{"compound": "LaTiNO₂", "space_group": "I2₁2₁2₁, no. 24", "method": "PBEsol", "lattice parameter along the a axis [Å]": 5.578, "lattice constant b [Å]": 5.605, "c-axis length [Å]": 7.726, "D_calc [g cm⁻³]": 6.401, "⟨dNN⟩ [Å]": 2.067}
{"compound": "6H-carborundum", "system": "(0001)-plane biaxial strain: +0.8%", "experiment": "unstrained SiC (6H, P63mc): a = 3.08, c = 15.1 Å (300 K), density = 3.21 g/cm³ (calculated from cell, X-ray)", "method": "PBE", "lattice parameter along the a axis [Å]": 3.125, "c-axis length [Å]": 15.19, "D_calc [g cm⁻³]": 3.111, "⟨dNN⟩ [Å]": 1.904, "shortest C nearest-neighbour distance [Å]": 1.902, "maximum first-shell bond length around carbon [Å]": 1.911}
{"compound": "CuIn₂Al₃O₈", "space_group": "Cm, no. 8", "system": "(001)-plane biaxial strain: -0.5%", "method": "LDA", "lattice parameter along the a axis [Å]": 16.68, "lattice constant b [Å]": 3.202, "c-axis length [Å]": 5.641, "D_calc [g cm⁻³]": 5.565, "⟨dNN⟩ [Å]": 1.870, "shortest O nearest-neighbour distance [Å]": 1.766}
{"compound": "Bi2RuFeO6", "space_group": "R3", "system": "+1% biaxial strain in the (0001) plane", "method": "PBEsol", "lattice parameter along the a axis [Å]": 5.674, "c-axis length [Å]": 13.06, "D_calc [g cm⁻³]": 9.177, "⟨dNN⟩ [Å]": 2.078, "shortest Ru nearest-neighbour distance [Å]": 2.026, "maximum first-shell bond length around ruthenium [Å]": 2.030}
{"compound": "ZrTa₃Si₄", "space_group": "Pmm2, no. 25", "method": "PBEsol", "lattice parameter along the a axis [Å]": 3.379, "lattice constant b [Å]": 7.913, "c-axis length [Å]": 4.831, "D_calc [g cm⁻³]": 9.596, "⟨dNN⟩ [Å]": 2.645}
{"compound": "CsAuCuI₃", "space_group": "Ama2, no. 40", "method": "PBE", "lattice parameter along the a axis [Å]": 6.186, "lattice constant b [Å]": 14.32, "c-axis length [Å]": 10.65, "D_calc [g cm⁻³]": 5.451, "⟨dNN⟩ [Å]": 2.928}
{"compound": "InGaAlSb₃", "space_group": "P3m1, no. 156", "system": "+2.4% uniaxial strain parallel to [112̄0]", "method": "PBEsol", "lattice parameter along the a axis [Å]": 4.434, "c-axis length [Å]": 10.80, "D_calc [g cm⁻³]": 5.124, "⟨dNN⟩ [Å]": 2.685, "shortest Sb nearest-neighbour distance [Å]": 2.645, "maximum first-shell bond length around antimony [Å]": 2.820}
{"compound": "In2GaP2As", "space_group": "Imm2", "method": "PBE", "lattice parameter along the a axis [Å]": 4.145, "lattice constant b [Å]": 4.162, "c-axis length [Å]": 17.74, "D_calc [g cm⁻³]": 4.734, "⟨dNN⟩ [Å]": 2.517}
{"compound": "Au4PbSnP4", "space_group": "Amm2", "method": "PBE", "lattice parameter along the a axis [Å]": 11.32, "lattice constant b [Å]": 3.281, "c-axis length [Å]": 11.51, "D_calc [g cm⁻³]": 9.615, "⟨dNN⟩ [Å]": 2.412, "shortest Sn nearest-neighbour distance [Å]": 2.869}
{"compound": "Na₆SbBi", "space_group": "P6̄m2, no. 187", "system": "+2% uniaxial strain parallel to [0001]", "method": "PBEsol", "lattice parameter along the a axis [Å]": 5.350, "c-axis length [Å]": 9.721, "D_calc [g cm⁻³]": 3.229, "⟨dNN⟩ [Å]": 3.148, "shortest Bi nearest-neighbour distance [Å]": 3.089, "maximum first-shell bond length around bismuth [Å]": 3.503}
{"compound": "Mg2Cd2SeTe3", "space_group": "Cm", "system": "+0.8% uniaxial strain along [001]", "method": "r2SCAN", "lattice parameter along the a axis [Å]": 16.71, "lattice constant b [Å]": 4.506, "c-axis length [Å]": 7.876, "D_calc [g cm⁻³]": 4.663, "⟨dNN⟩ [Å]": 2.719, "shortest Se nearest-neighbour distance [Å]": 2.638}
{"compound": "ScGeSbTe4", "space_group": "R3m", "system": "+1% biaxial strain in the (0001) plane", "method": "r2SCAN+rVV10", "lattice parameter along the a axis [Å]": 4.214, "c-axis length [Å]": 41.52, "D_calc [g cm⁻³]": 5.850, "⟨dNN⟩ [Å]": 2.905, "shortest Sb nearest-neighbour distance [Å]": 2.952, "maximum first-shell bond length around antimony [Å]": 3.275}
{"compound": "EuPtSb", "space_group": "Pnma, no. 62", "experiment": "a = 7.598, b = 4.654, c = 7.914 Å (powder X-ray diffraction, on the paper's own axes)", "method": "PBE+U", "lattice parameter along the a axis [Å]": 7.701, "lattice constant b [Å]": 4.703, "c-axis length [Å]": 8.041}
{"compound": "CdHgPBr", "space_group": "Pmm2", "method": "PBEsol", "lattice parameter along the a axis [Å]": 4.424, "lattice constant b [Å]": 4.463, "c-axis length [Å]": 5.894, "D_calc [g cm⁻³]": 6.049, "⟨dNN⟩ [Å]": 2.533, "shortest Cd nearest-neighbour distance [Å]": 2.498}
{"compound": "Cr₂Se₃ (dichromium triselenide)", "space_group": "R3̄, no. 148", "system": "+0.75% uniaxial strain parallel to [0001]", "experiment": "unstrained Cr2Se3 (M (monoclinic, I2/m), C2/m): density = 5.8 g/cm³; unstrained Cr2Se3 (R-3): a = 6.25, c = 17.28 Å (diffraction)", "method": "PBEsol", "lattice parameter along the a axis [Å]": 6.121, "c-axis length [Å]": 17.06, "D_calc [g cm⁻³]": 6.135, "⟨dNN⟩ [Å]": 2.485, "shortest Se nearest-neighbour distance [Å]": 2.484, "maximum first-shell bond length around selenium [Å]": 2.502}
{"compound": "brannerite-type zinc metavanadate", "space_group": "C2/m, no. 12", "system": "at 8 GPa", "experiment": "ZnV2O6 (C2) at ambient pressure: density = 4350 kg/m³, or 4.35 g/cm³; ZnV2O6 (monoclinic ambient phase, C2/m): a = 9.265, b = 3.524, c = 6.589 Å (300 K, powder XRD, on the paper's own axes)", "method": "r2SCAN", "lattice parameter along the a axis [Å]": 9.086, "lattice constant b [Å]": 3.475, "c-axis length [Å]": 6.380, "D_calc [g cm⁻³]": 4.737, "⟨dNN⟩ [Å]": 1.738, "shortest O nearest-neighbour distance [Å]": 1.668}